{"formula": "NbW3Se5Te3", "sg": "P3m1", "xc": "HSE12s", "DOS within ~0.4 eV of EF [states/eV per atom]": 0.226}
{"formula": "B1 indium monophosphide", "case": "silver incorporated on the indium sublattice, 6.25% Ag", "xc": "HSE03", "DOS within ~0.4 eV of EF [states/eV per atom]": 0.381}
{"formula": "Nb₇Au", "sg": "No. 123", "case": "neutral boron in an interstitial position, 32-atom cell", "xc": "HSE03", "DOS within ~0.4 eV of EF [states/eV per atom]": 0.732}
{"formula": "MoVPt₂Se₈", "sg": "No. 3", "xc": "vdW-DF-cx", "DOS within ~0.4 eV of EF [states/eV per atom]": 0.386, "degree of spin polarisation around EF [%]": -11.44, "largest local spin magnetic moment μ_spin [μ_B]": 1.082}
{"formula": "ZrNbMoN₃", "sg": "No. 164", "case": "neutral hydrogen in an interstitial position, 48-atom cell", "xc": "GGA-PBEsol", "DOS within ~0.4 eV of EF [states/eV per atom]": 0.376}
{"formula": "Y₂Ag₂Ga₃", "sg": "No. 12", "xc": "SG4", "DOS within ~0.4 eV of EF [states/eV per atom]": 0.468}
{"formula": "Zr₄Au₂ZnHg", "sg": "No. 65", "xc": "SOGGA", "DOS within ~0.4 eV of EF [states/eV per atom]": 0.940}
{"formula": "Cu3Au-type MnNi₃", "case": "platinum incorporated on the nickel sublattice, 1 in 24", "xc": "BEEF-vdW", "DOS within ~0.4 eV of EF [states/eV per atom]": 1.050, "degree of spin polarisation around EF [%]": -1.01, "total spin moment ms of the cell [μ_B]": 40.12, "largest local spin magnetic moment μ_spin [μ_B]": 3.335}
{"formula": "Nb₂V₃Rh", "sg": "No. 194", "xc": "r2SCAN+SOC", "DOS within ~0.4 eV of EF [states/eV per atom]": 0.988}
{"formula": "Mn₃ZnC", "sg": "No. 221", "xc": "BEEF-vdW", "DOS within ~0.4 eV of EF [states/eV per atom]": 0.806, "degree of spin polarisation around EF [%]": -30.17, "largest local spin magnetic moment μ_spin [μ_B]": 2.552, "measured": "ordered moment = 1.3 μB (powder, for Mn, 295 K, neutron diffraction)"}
{"formula": "MgIn₇", "sg": "No. 225", "case": "aluminum incorporated on the magnesium sublattice, 1 in 4", "xc": "HSE", "remark": "doubtful", "DOS within ~0.4 eV of EF [states/eV per atom]": 0.490}
{"formula": "YPd₄Ga₈", "sg": "No. 139", "xc": "MN12-SX", "DOS within ~0.4 eV of EF [states/eV per atom]": 0.276}
{"formula": "PtCu3", "sg": "Pm-3m", "case": "Fe substituting for Pt, 25% Fe", "xc": "AM05", "DOS within ~0.4 eV of EF [states/eV per atom]": 0.542, "degree of spin polarisation around EF [%]": -42.53, "total spin moment ms of the cell [μ_B]": 3.189, "largest local spin magnetic moment μ_spin [μ_B]": 2.835}
{"formula": "Co₂NiPt₂", "sg": "No. 38", "xc": "HSE", "DOS within ~0.4 eV of EF [states/eV per atom]": 0.389, "degree of spin polarisation around EF [%]": -41.27, "largest local spin magnetic moment μ_spin [μ_B]": 2.315}
{"formula": "B1 hafnium(III) nitride", "case": "gallium incorporated on the hafnium sublattice, 1 in 16", "xc": "GGA-PBEsol", "DOS within ~0.4 eV of EF [states/eV per atom]": 0.296}
{"formula": "Y₆BiP₂Te₃", "sg": "No. 2", "case": "neutral hydrogen in an interstitial position, 36-atom cell", "xc": "HSE", "DOS within ~0.4 eV of EF [states/eV per atom]": 0.251}
{"formula": "niobium dicarbide", "sg": "No. 194", "xc": "HSE", "DOS within ~0.4 eV of EF [states/eV per atom]": 0.281}
{"formula": "Zr6B3N2", "sg": "C2/m", "xc": "MS-B86bl", "DOS within ~0.4 eV of EF [states/eV per atom]": 0.416}
{"formula": "HfFePd₆", "sg": "No. 123", "xc": "GGA-PBEsol", "DOS within ~0.4 eV of EF [states/eV per atom]": 0.712, "degree of spin polarisation around EF [%]": -30.42, "largest local spin magnetic moment μ_spin [μ_B]": 3.351}
{"formula": "Y₂Pt₃AuGa₄", "sg": "No. 115", "case": "neutral platinum monovacancy (5-fold site), 30-atom cell", "xc": "r²SCAN", "DOS within ~0.4 eV of EF [states/eV per atom]": 0.508}
{"formula": "Ti₂GaC", "sg": "No. 160", "xc": "GGA-PBEsol", "DOS within ~0.4 eV of EF [states/eV per atom]": 0.417}
{"formula": "HfCoSi", "sg": "No. 129", "case": "neutral interstitial silicon, 24-atom cell", "xc": "HSE", "DOS within ~0.4 eV of EF [states/eV per atom]": 0.356}
{"formula": "Pd₈Al₇Ir", "sg": "No. 1", "case": "far pair", "xc": "HSE", "DOS within ~0.4 eV of EF [states/eV per atom]": 0.308}
{"formula": "La₆CuSe₅", "sg": "No. 12", "xc": "GGA-PBEsol", "DOS within ~0.4 eV of EF [states/eV per atom]": 0.634, "G_Hill [GPa]": 32.48, "modulus of elasticity (Hill average) [GPa]": 84.83, "Voigt-Reuss-Hill Poisson ratio ν_VRH": 0.306, "longitudinal wave velocity of the polycrystalline aggregate [km s⁻¹]": 4.205, "polycrystalline shear wave velocity [km s⁻¹]": 2.223}